First-principles data

crystal  space group  case  experiment  theory  result
FeTlCl6  No. 148  -  -  r2SCAN+rVV10  energy of formation -0.99 eV per atom
Sr4Ba3O7  No. 71  -  -  r²SCAN  volume 19.0 Å³ per atom
η2-AlCu  -  -  -  PBE  net moment 0.00 μB per atom
MnNbAs  No. 189  transition: Curie  -  PBE force theorem  Curie-Weiss temperature by the force theorem -586 K
ScRuGe  P-62m  -  -  r²SCAN  density 7.51 g/cm³; energy above competing phases -119 meV/atom; cohesive energy 5.58 eV/atom; states at Fermi level 0.28 per eV per atom
(C4H7N)2(Br2)  P-1  -  -  r2SCAN+D4  net moment 0.00 μB per atom
Co2MoV  No. 225  -  -  PBE  volume 12.9 Å³ per atom
RuScSr2O6  No. 87  -  -  HSE06  calculated least direct gap 2.33 eV
Ba4Hg5O8I2  P-1  -  -  r²SCAN  density 6.70 g/cm³; energy above competing phases 46 meV/atom; cohesive energy 3.43 eV/atom
tantalum dinitride (TaN2)  No. 140  -  -  r²SCAN  volume 9.0 Å³ per atom
Cs3CoFeO5  Pm  -  -  PBE+U  largest atomic moment 3.38 μB; magnetisation 0.00 T; lead of parallel spins over the best other order -418 meV per magnetic atom
HfFeRu4Ge2  I41/amd  -  -  r2SCAN+rVV10  energy of formation -0.47 eV per atom
CuNiHf4  No. 97  -  -  PBE  shear modulus 20 GPa; Young's modulus 56 GPa
TaTlSe3  No. 62  -  -  r2SCAN+rVV10  density 8.05 g/cm³; energy above competing phases -12 meV/atom; cohesive energy 4.52 eV/atom
MoAlCl6  No. 13  -  -  r2SCAN+rVV10  volume 22.7 Å³ per atom
AuNa2H6  No. 225  -  -  r²SCAN  volume 10.5 Å³ per atom
Ca(OH)2  P21/c  -  Ca(OH)2 (trigonal portlandite (brucite group), P-3m1): bulk modulus = 39.6 GPa (single crystal, Brillouin spectroscopy)  r2SCAN+rVV10  bulk modulus 59 GPa
AlFeSr2O5  No. 46  -  -  r2SCAN+U  energy of formation -2.88 eV per atom
CdAuNb4  No. 65  -  -  r²SCAN  bulk modulus 160 GPa
GaNa3H6  No. 9  -  -  r²SCAN  volume 14.0 Å³ per atom
RuAlCaO5  No. 15  -  -  r²SCAN  volume 11.9 Å³ per atom
AlCa10Li  No. 139  -  -  r²SCAN  net moment 0.00 μB per atom
Re2Sr5O12  No. 148  -  -  r²SCAN  net moment 0.00 μB per atom
Ba(OH)Br·2H2O  No. 129  -  -  r2SCAN+rVV10  shear modulus 14 GPa; Young's modulus 37 GPa
Ag2BaS2  No. 164  -  volume = 23.97 Å³/atom (diffraction)  HSEsol  volume 23.1 Å³ per atom
rubidium hexafluorozirconate (Rb2ZrF6)  No. 164  -  -  PBE0  net moment 0.00 μB per atom
Ruddlesden–Popper PbCs2I2Cl2  -  -  optical gap = 3.01 eV (diffuse reflectance)  r2SCAN+rVV10  calculated band gap 2.73 eV
Mn2LiSe2S  No. 9  -  -  r²SCAN  energy of formation -0.97 eV per atom
AcBa2SbO6  No. 148  -  -  HSE06  energy of formation -2.62 eV per atom
PdBaS2  No. 63  -  -  r²SCAN  shear modulus 19 GPa; Young's modulus 50 GPa
MnNbCl6  P312  u: 6.0, double counting: following, kelvin: 600  -  PBEsol+DMFT at 600 K with U = 6 eV  magnetic ions' share of the states at the poorer edge of the gap by DMFT, taken as 0 if there is no gap or a wide band sets it 73 %
Sc3Cu2F15  No. 10  -  -  r²SCAN  calculated band gap 1.73 eV